{"compound": "Ta₄Nb₇", "space_group": "P1̄", "method": "DFT-PBEsol", "cell volume per atom [Å^3/atom]": 18}
{"compound": "BaMgIn₃", "space_group": "I4̄m2", "system": "P = 1 GPa", "method": "HSEsol", "theoretical E_g [eV]": 0.0}
{"compound": "NbSn2Se6", "space_group": "C2/m", "method": "DFT (LDA)", "theoretical E_g [eV]": 0.0}
{"compound": "FeN₃O₃Br", "space_group": "P6₃mc", "system": "P = 3 GPa", "method": "MGGAC", "remark": "doubtful", "direction-averaged hole mass m_h (harmonic mean) [m0]": 2.673}
{"compound": "La3Cd2Sn4", "space_group": "C2/m", "method": "DFT-r2SCAN", "density ρ [g/cc]": 7.040, "mean nearest-neighbor separation [Å]": 2.945, "a-axis lattice constant [Å]": 12.25, "lattice parameter b [Å]": 4.743, "c lattice constant [Å]": 9.307, "conventional unit cell angle β [°]": 103.2}
{"compound": "ordered MgTiIrIn₀.₅Al₀.₅", "space_group": "P4̄m2", "system": "(001) biaxial strain, ε = +1%", "method": "HSEsol", "theoretical E_g [eV]": 1.3}
{"compound": "Zn₄SnS₅", "space_group": "R3̄m", "method": "DFT-PBEsol", "formation enthalpy [eV per atom]": -0.5}
{"compound": "CrNi5Cu2", "space_group": "I4/mmm", "method": "DFT-PBEsol", "net magnetization [Bohr magnetons per atom]": 0.1}
{"compound": "IrIn2BiO8", "space_group": "Cmmm", "system": "+0.8% biaxial strain in the (001) plane", "method": "BEEF-vdW", "density of states within about 0.4 eV of the Fermi energy [states/eV per atom]": 0.207, "spin polarization P close to the Fermi level [%]": 20.36, "maximum local spin moment [Bohr magnetons]": 1.002}
{"compound": "Zr₄HfAlN₆", "space_group": "C2/m", "system": "+1% biaxial (001) strain at constant perpendicular cell length", "method": "DFT-r2SCAN", "density of states within about 0.4 eV of the Fermi energy [states/eV per atom]": 0.256, "energy relative to the unstrained structure [meV atom⁻¹]": 3.440, "average in-plane normal stress (+ tensile, − compressive) [GPa]": 4.227}
{"compound": "Mn₂CoInN", "space_group": "P4/mmm", "system": "(001) biaxial strain, ε = +2%", "method": "DFT-HSE06", "net magnetization [Bohr magnetons per atom]": 1.5}
{"compound": "GST124", "space_group": "R3̄m", "system": "(0001) biaxial strain, ε = +4.5%", "method": "revTPSS", "density of states within about 0.2 eV of the Fermi energy [states/eV per atom]": 0.493}
{"compound": "Sr₃Bi₂S₄Te₂", "space_group": "R3̄m", "method": "SevenNet-l3i5+D3(BJ) (machine-learned potential)", "C44 [GPa]": 28.41, "polycrystalline Poisson's ratio ν (Hill average)": 0.287}
{"compound": "Ba2IrRhSb2F2", "space_group": "P-4m2", "method": "DFT-r2SCAN", "density of states within about 0.2 eV of the Fermi energy [states/eV per atom]": 0.514}
{"compound": "NbRhAl5", "space_group": "P4/mmm", "method": "rSCAN", "cell volume per atom [Å^3/atom]": 16}
{"compound": "CaSn2S3", "space_group": "I4/mmm", "method": "DFT (LDA)", "formation enthalpy [eV per atom]": -1.1}
{"compound": "NaClF", "space_group": "I4/mmm", "system": "(110) biaxial strain, ε = -0.8%", "method": "PET-MAD-S 1.6 (machine-learned potential)", "energy relative to the unstrained structure [meV atom⁻¹]": 0.403, "average in-plane normal stress (+ tensile, − compressive) [GPa]": -0.497}
{"compound": "Ca₂PbCl₆", "space_group": "P3̄1m", "method": "PBEsol+D3(BJ)", "remark": "without LO-TO splitting", "maximum zone-center phonon frequency (no LO-TO splitting) [cm-1]": 248}
{"compound": "trirutile lithium hexafluorotitanate", "system": "(100) biaxial strain, ε = +2.4%", "method": "GW (G0W0@r2SCAN)", "remark": "doubtful: the cell may not be fully relaxed", "theoretical E_g [eV]": 8.8}
{"compound": "Ti2Ta2Cr2C3", "space_group": "C2/m", "method": "MACE-MPA-0 (machine-learned potential)", "formation enthalpy [eV per atom]": -0.4}
{"compound": "Tl₂VSCl₅", "space_group": "I4mm", "system": "(001) biaxial strain, ε = +2%", "method": "DFT-PBEsol", "energy relative to the unstrained structure [meV atom⁻¹]": 1.223, "average in-plane normal stress (+ tensile, − compressive) [GPa]": 0.432}
{"compound": "C6H14AgN4O12", "space_group": "P-1", "system": "+2% biaxial strain in the (001) plane", "method": "rVV10", "energy relative to the unstrained structure [meV atom⁻¹]": 1.065, "average in-plane normal stress (+ tensile, − compressive) [GPa]": 0.891}
{"compound": "WRuCu", "space_group": "I4mm", "method": "DFT-PBEsol", "reflectivity at 589 nm [%]": 52.59, "589 nm refractive index": 4.047, "optical constant k at λ = 589 nm": 2.945, "193 nm refractive index": 1.241}
{"compound": "MoIr₃", "space_group": "I4/mmm", "method": "DFT-r2SCAN", "cell volume per atom [Å^3/atom]": 15, "experiment": "MoIr3 (P63/mmc): volume = 14.29 Å³/atom (diffraction)"}
{"compound": "ZrSnS₂Se₂", "space_group": "P3m1", "system": "(0001) biaxial strain, ε = -1.2%", "method": "PET-MAD-S 1.6+D3(BJ) (machine-learned potential)", "cell volume per atom [Å^3/atom]": 24}
{"compound": "Hf3NbMn4", "space_group": "Pmmm", "system": "on the lattice of Ti3NbMn4", "method": "DFT-PBEsol", "density of states within about 0.2 eV of the Fermi energy [states/eV per atom]": 0.895}
{"compound": "Ti₈Si₂C₃N", "space_group": "Cm", "system": "+3% shear, axes [001] and [010]", "method": "HSEsol", "density of states within about 0.4 eV of the Fermi energy [states/eV per atom]": 0.312, "energy relative to the unstrained structure [meV atom⁻¹]": 5.762, "shear component of the stress tensor [GPa]": 5.082}
{"compound": "BaGa₄O₇", "space_group": "Pmn2₁", "system": "(001) biaxial strain, ε = -1%", "method": "DFT-r2SCAN", "electron effective mass [m0]": 0.35}
{"compound": "Ba₂AsH", "space_group": "P4/nmm", "method": "vdW-DF3-opt2", "C13 [GPa]": 14.74, "C33 [GPa]": 94.34, "C44 [GPa]": 12.83, "polycrystalline Poisson's ratio ν (Hill average)": 0.276, "aggregate compressional wave velocity V_P [km s⁻¹]": 3.436, "shear sound speed (polycrystalline) [km s⁻¹]": 1.910}
{"compound": "Mg₂PdO₃", "space_group": "Immm", "method": "DFT (LDA)", "remark": "doubtful: a missing or small moment may come from starting with too little spin, or none", "density of states within about 0.4 eV of the Fermi energy [states/eV per atom]": 0.487}
{"compound": "CrIr₅", "space_group": "Cmmm", "system": "parallel spin alignment", "method": "DFT (LDA)", "maximum local spin moment [Bohr magnetons]": 1.022}
{"compound": "NaCu₂InTiSe₄", "space_group": "P4̄2m", "method": "DFT-HSE06", "formation enthalpy [eV per atom]": -0.8}